First-principles data

Compound; Symmetry; measured; Method; Remark; Result
Lu3GaC; Pm-3m; -; PBEsol; -; "density ρ 10.01 g/cm³; mean NN distance 2.518 angstrom; unit cell dimension a 4.651 angstrom; average nearest-neighbor distance at the 2-coordinate Lu site 2.325 angstrom"
CdTe5; P2/m; -; PBEsol; -; "density ρ 6.881 g/cm³; mean NN distance 2.984 angstrom; unit cell dimension a 4.251 angstrom; length of lattice vector b 6.139 angstrom; lattice parameter c 7.250 angstrom; lattice parameter β (conventional cell) 106.8 °"
Zn2NiCu; P4/mmm; -; r2SCAN; -; "density ρ 8.735 g/cm³; mean NN distance 2.514 angstrom; unit cell dimension a 2.653 angstrom; lattice parameter c 6.833 angstrom; average nearest-neighbor distance at the 14-coordinate Zn site 2.696 angstrom"
MnSnF6; P-1; MnSnF6 (LiSbF6 type, R-3): density 3.99 g/cm³ (from X-ray cell); HSE06; not the ground state; "density ρ 3.698 g/cm³; mean NN distance 1.988 angstrom; unit cell dimension a 5.624 angstrom; lattice parameter c 14.15 angstrom; average nearest-neighbor distance at the 4-coordinate Mn site 2.115 angstrom"
Ca8Zn3Ag; P422; -; r2SCAN; -; "density ρ 2.788 g/cm³; mean NN distance 3.213 angstrom; average distance from Ag to its 10 nearest neighbors 3.244 angstrom; average distance from Zn to its 10 nearest neighbors 3.242 angstrom"
KNaTeBr2Cl4; C2; -; r2SCAN; -; "density ρ 2.751 g/cm³; mean NN distance 2.684 angstrom; unit cell dimension a 7.147 angstrom; length of lattice vector b 12.12 angstrom; lattice parameter c 6.852 angstrom; lattice parameter β (conventional cell) 92.46 °"
PtCu; P4/nmm; PtCu (hongshiite, R-3m): density 15.75 g/cm³; r2SCAN; -; "density ρ 16.02 g/cm³; mean NN distance 2.549 angstrom; unit cell dimension a 2.751 angstrom; lattice parameter c 7.087 angstrom; average nearest-neighbor distance at the 12-coordinate Cu site 2.616 angstrom"
InGa3Sb2As2; P3m1; -; r2SCAN; -; "density ρ 5.465 g/cm³; mean NN distance 2.565 angstrom; unit cell dimension a 4.241 angstrom; lattice parameter c 13.99 angstrom; average nearest-neighbor distance at the 4-coordinate Sb site 2.631 angstrom"
InGa2As3; P63mc; -; r2SCAN; -; "density ρ 5.382 g/cm³; mean NN distance 2.486 angstrom; unit cell dimension a 4.096 angstrom; lattice parameter c 20.34 angstrom; average nearest-neighbor distance at the 4-coordinate As site 2.522 angstrom"
Sc6GaN7; R-3; -; r2SCAN; -; "density ρ 4.662 g/cm³; mean NN distance 2.221 angstrom; unit cell dimension a 8.354 angstrom; lattice parameter c 7.736 angstrom; average nearest-neighbor distance at the 6-coordinate Ga site 2.220 angstrom"
Zr4TiCu; P4/mmm; -; r2SCAN; -; "density ρ 6.496 g/cm³; mean NN distance 2.944 angstrom; unit cell dimension a 3.168 angstrom; lattice parameter c 12.13 angstrom; average nearest-neighbor distance at the 12-coordinate Cu site 2.951 angstrom"
TiMoCN; R-3m; -; r2SCAN; -; "density ρ 7.056 g/cm³; mean NN distance 2.146 angstrom; unit cell dimension a 3.023 angstrom; lattice parameter c 30.31 angstrom; average nearest-neighbor distance at the 6-coordinate Mo site 2.173 angstrom"
NiCu2Al; P4/mmm; -; r2SCAN; -; "density ρ 7.602 g/cm³; mean NN distance 2.501 angstrom; unit cell dimension a 3.537 angstrom; lattice parameter c 3.715 angstrom; average nearest-neighbor distance at the 12-coordinate Ni site 2.544 angstrom"
Ni3CuAl2; P3m1; -; PBEsol; -; "density ρ 6.786 g/cm³; mean NN distance 2.424 angstrom; unit cell dimension a 2.633 angstrom; lattice parameter c 11.97 angstrom; average nearest-neighbor distance at the 12-coordinate Ni site 2.542 angstrom"
ordered In0.75Ga0.25N; P-43m; -; r2SCAN; -; "density ρ 6.730 g/cm³; mean NN distance 2.048 angstrom; unit cell dimension a 4.877 angstrom; average distance from Ga to its 4 nearest neighbors 1.980 angstrom; average distance from In to its 4 nearest neighbors 2.159 angstrom"
SnPb4Se2Te3; R3m; -; PBEsol; -; "density ρ 7.999 g/cm³; mean NN distance 3.114 angstrom; unit cell dimension a 4.438 angstrom; lattice parameter c 54.34 angstrom; average nearest-neighbor distance at the 6-coordinate Pb site 3.140 angstrom"
Zn9Li; P4/mmm; -; r2SCAN; -; "density ρ 6.872 g/cm³; mean NN distance 2.712 angstrom; unit cell dimension a 2.738 angstrom; lattice parameter c 19.18 angstrom; average nearest-neighbor distance at the 12-coordinate Zn site 2.726 angstrom"
LaMnGa; P4/nmm; -; PBEsol; not the ground state; "density ρ 6.915 g/cm³; mean NN distance 2.710 angstrom; unit cell dimension a 4.195 angstrom; lattice parameter c 7.191 angstrom; average nearest-neighbor distance at the 4-coordinate Ga site 2.508 angstrom"
thortveitite-type YDS; -; density 4.05 g/cm³ (keiviite, monoclinic, thortveitite group), a = 6.873, b = 8.97, c = 4.718 Å (298 K, on the paper's own axes); r2SCAN; -; "density ρ 4.007 g/cm³; mean NN distance 1.740 angstrom; unit cell dimension a 6.884 angstrom; length of lattice vector b 8.991 angstrom; lattice parameter c 4.733 angstrom; lattice parameter β (conventional cell) 101.8 °"
Cu2TlAlSeS3; P1; -; r2SCAN; -; "density ρ 5.268 g/cm³; mean NN distance 2.335 angstrom; unit cell dimension a 5.519 angstrom; length of lattice vector b 5.521 angstrom; lattice parameter c 6.743 angstrom; average distance from Se to its 4 nearest neighbors 2.491 angstrom"
Pt2NiPdSi2; P-4m2; -; r2SCAN; -; "density ρ 12.46 g/cm³; mean NN distance 2.349 angstrom; average distance from Ni to its 12 nearest neighbors 2.628 angstrom; average distance from Pd to its 12 nearest neighbors 2.628 angstrom"
Mo2Ru3Cu2Rh; Amm2; -; r2SCAN; -; "density ρ 11.09 g/cm³; mean NN distance 2.617 angstrom; unit cell dimension a 4.275 angstrom; length of lattice vector b 5.443 angstrom; lattice parameter c 9.330 angstrom; average nearest-neighbor distance at the 12-coordinate Cu site 2.670 angstrom"
MgLi5; P-62m; -; PBEsol; -; "density ρ 0.814 g/cm³; mean NN distance 3.041 angstrom; unit cell dimension a 5.271 angstrom; lattice parameter c 5.004 angstrom; average nearest-neighbor distance at the 12-coordinate Li site 3.050 angstrom"
BaBiSe3; Imma; -; r2SCAN; -; "density ρ 6.025 g/cm³; mean NN distance 2.974 angstrom; unit cell dimension a 6.498 angstrom; length of lattice vector b 11.21 angstrom; lattice parameter c 8.825 angstrom; average nearest-neighbor distance at the 2-coordinate Se site 2.892 angstrom"
NaCsTe; F-43m; -; r2SCAN; -; "density ρ 3.225 g/cm³; mean NN distance 3.619 angstrom; unit cell dimension a 8.358 angstrom; average nearest-neighbor distance at the 4-coordinate Cs site 3.619 angstrom"
KLiZnTe2; P3m1; -; r2SCAN; -; "density ρ 4.135 g/cm³; mean NN distance 2.833 angstrom; unit cell dimension a 4.526 angstrom; lattice parameter c 8.301 angstrom; average nearest-neighbor distance at the 9-coordinate K site 3.666 angstrom"
LiRbNa2S2; P4mm; -; HSE06; -; "density ρ 2.209 g/cm³; mean NN distance 2.648 angstrom; unit cell dimension a 4.683 angstrom; lattice parameter c 6.940 angstrom; average nearest-neighbor distance at the 9-coordinate Li site 3.505 angstrom"
LaHgSi; I41md; -; r2SCAN; -; "density ρ 8.181 g/cm³; mean NN distance 2.820 angstrom; unit cell dimension a 4.409 angstrom; lattice parameter c 15.35 angstrom; average nearest-neighbor distance at the 3-coordinate Hg site 2.552 angstrom"
K4InI4Br; Cm; -; r2SCAN; -; "density ρ 3.344 g/cm³; mean NN distance 3.421 angstrom; unit cell dimension a 15.62 angstrom; length of lattice vector b 6.987 angstrom; lattice parameter c 11.04 angstrom; lattice parameter β (conventional cell) 134.9 °"
In4AlAs2NSb2; Cm; -; r2SCAN; -; "density ρ 5.706 g/cm³; mean NN distance 2.464 angstrom; unit cell dimension a 14.09 angstrom; length of lattice vector b 4.146 angstrom; lattice parameter c 10.37 angstrom; lattice parameter β (conventional cell) 120.8 °"
YTa2Si2C; P4/mmm; -; r2SCAN; -; "density ρ 8.560 g/cm³; mean NN distance 2.305 angstrom; unit cell dimension a 4.267 angstrom; lattice parameter c 5.530 angstrom; average nearest-neighbor distance at the 2-coordinate Ta site 2.133 angstrom"
dicalcium iron hexahydride (Ca2FeH6); Fm-3m; -; PBEsol; -; "density ρ 2.834 g/cm³; mean NN distance 1.782 angstrom; unit cell dimension a 6.931 angstrom; average nearest-neighbor distance at the 12-coordinate Ca site 2.455 angstrom"